Compound & Symmetry & System & Functional & Remark & Result & observed \\
\hline
PtRhTa$_2$ & Cmmm, no. 65 & - & rev-vdW-DF2 & - & density of states within about 0.2 eV of the Fermi level 0.689 states/eV per atom; mean Fermi velocity 5.655 10⁵ m/s & - \\
AlB2-type chromium diboride & - & - & HSE06 hybrid DFT & - & volume 7.9 Å³/atom & volume 7.82 Å³/atom (diffraction) \\
Rh$_4$TiHf$_3$As$_4$ & Pm, no. 6 & - & GGA-PBEsol & - & formation energy -1.01 eV/atom & - \\
Ga$_3$InP$_4$ & P3m1, no. 156 & -2% isotropic strain within the (10$\bar{1}$0) plane & r2SCAN+rVV10 & - & hole mass (harmonic mean over directions) 0.320 m_e; energy relative to the unstrained cell 10.26 meV/atom; mean in-plane stress, positive in tension -3.814 GPa & - \\
InK$_3$F$_6$ & I4/m, no. 87 & - & PET-MAD-S 1.6+D3(BJ) (machine-learned potential) & - & formation energy -3.04 eV/atom & - \\
sulfur(IV) oxide & Aea2, no. 41 & at a pressure of 1 GPa & GW (G0W0@r2SCAN) & - & computed smallest direct gap 7.213 eV & - \\
In$_4$Au$_2$Sb & I4mm, no. 107 & - & DFT-LDA & doubtful: it includes the strain energy of another functional's geometry & formation energy -0.01 eV/atom & - \\
MgNi2 & Fd-3m & - & GGA-PBEsol & - & bulk modulus 141 GPa & - \\
Mo$_3$TaSe$_8$ & P$\bar{6}$m2, no. 187 & - & rev-vdW-DF2 & - & volume 20.9 Å³/atom & - \\
AlGa$_4$P$_2$As$_3$ & Imm2, no. 44 & - & HSE12s & - & computed smallest direct gap 1.996 eV; median energy of the optical transitions 5.114 eV & - \\
15R-silicon carbide & R3m, no. 160 & - & MEAM (force field) & - & volume 10.4 Å³/atom & SiC (P3m1): volume 10.34 Å³/atom (diffraction) \\
BiAgSb$_2$Te$_4$ & Pmmm, no. 47 & - & r2SCAN+D3(BJ) & - & energy relative to the I4/mmm order -4.874 meV/atom & - \\
Ga$_2$AlTi$_6$N$_3$ & C2/m, no. 12 & - & PET-MAD-S 1.6 (machine-learned potential) & - & lowest optical phonon at the zone centre (negative if imaginary) 124.0 cm⁻¹ & - \\
Cd$_4$S$_2$SeTe & P3m1, no. 156 & - & PET-MAD-S 1.6 (machine-learned potential) & - & bulk modulus 50 GPa & - \\
Ti$_4$Si$_2$SnPb & P2/m, no. 10 & - & HSE06 hybrid DFT & - & formation energy -0.28 eV/atom & - \\
Cu$_3$NiTi$_8$ & P4/mmm, no. 123 & - & DFT-LDA & doubtful: it includes the strain energy of another functional's geometry & formation energy -0.14 eV/atom & - \\
In$_2$SrBa$_2$As$_4$ & C2/m, no. 12 & - & PET-OMat-S (machine-learned potential) & - & volume 31.1 Å³/atom & - \\
WSiC$_2$ & P6$_3$mc, no. 186 & - & DFT-LDA & - & density of states within about 0.2 eV of the Fermi level 0.457 states/eV per atom & - \\
MoHgBa$_2$O$_6$ & Fm$\bar{3}$m, no. 225 & - & GGA-PBEsol & - & lowest optical phonon at the zone centre (negative if imaginary) -139.9 cm⁻¹; mean electronic relative permittivity 5.936; long-wavelength refractive index (mean over directions) 2.436; birefringence (extraordinary less ordinary index) 0.000 & - \\
Ga$_6$AuLa & P4/mmm, no. 123 & biaxially strained by +3% in the (001) plane, cell otherwise fixed & r2SCAN meta-GGA & - & mean distance to the nearest neighbour 2.704 Å; shortest distance from La to its first shell of neighbours 3.415 Å; longest distance from La to its first shell of neighbours 3.512 Å & - \\
HfTi$_3$C$_4$ & Cmmm, no. 65 & -2% isotropic strain within the (001) plane & GFN1-xTB (tight binding) & - & energy relative to the unstrained cell 12.08 meV/atom; mean in-plane stress, positive in tension -9.671 GPa & - \\
ScFeC2 & P4/nmm & - & r2SCAN meta-GGA & doubtful & volume 10.3 Å³/atom & - \\
CuKH$_3$ & I4/mmm, no. 139 & - & r2SCAN meta-GGA & - & density 2.955 g/cm³; mean distance to the nearest neighbour 1.791 Å; lattice constant a 5.312 Å; lattice constant c 8.416 Å; mean distance from the Cu site to its first shell of neighbours 1.561 Å & - \\
ZrS & P4/nmm & +2% uniaxial strain along [100], other dimensions held & r2SCAN meta-GGA & - & density of states within about 0.2 eV of the Fermi level 0.659 states/eV per atom; mean Fermi velocity 4.768 10⁵ m/s; energy relative to the unstrained cell 4.450 meV/atom; uniaxial stress, positive in tension 3.979 GPa & - \\